Hg on the In site (HgIn) in SnIn2Ag9 in P-3m1 (x_Hg = 25%) was studied in PBE, where its density of states within about 0.4 eV of the Fermi energy equals 0.292 states/eV per atom.
Within PBEsol+D3(BJ), SnSiO4(100) in Pmn21 (film 4.4 angstroms in thickness) is found to have an electron affinity (EA) of 6.8 eV.
The (001) surface of open-framework Si (Si24) in Cmcm (6.4 Å film, hydrogen-capped) was studied in AM05, where its electron affinity (EA) equals 3.7 eV.
Measurements on undoped MgGeO3 (Pbca) find an optical gap of 5.68 eV (polycrystal, 295 K, diffuse reflectance). Within r²SCAN, Zn substituting for Mg in ilmenite-type MgGeO3 in R-3 (1 in 8) is found to have a calculated width of the largest electronic gap close to E_F of 4.462 eV and a calculated energy of the lowest unoccupied state relative to the highest occupied state of 4.462 eV.